Calculated properties

When GaLu$_3$O$_6$ (space group R-3, no. 148) is calculated with HSE06, the mean atomic volume is 13 Å³/atom. When RaSnSr (space group Pnma, no. 62) is calculated with r2SCAN, the mean atomic volume is 44 Å³/atom. When BiAsO4 (space group I41/a) is calculated with r2SCANh, the mean atomic volume is 13 Å³/atom. In experiments on it, the volume is 12.58 Å³/atom (diffraction). When Au$_3$RbSe$_2$ (space group P-3m1, no. 164) is calculated with PBEsol, the mean atomic volume is 28 Å³/atom. Experimentally, it has a volume of 28.17 Å³/atom (diffraction).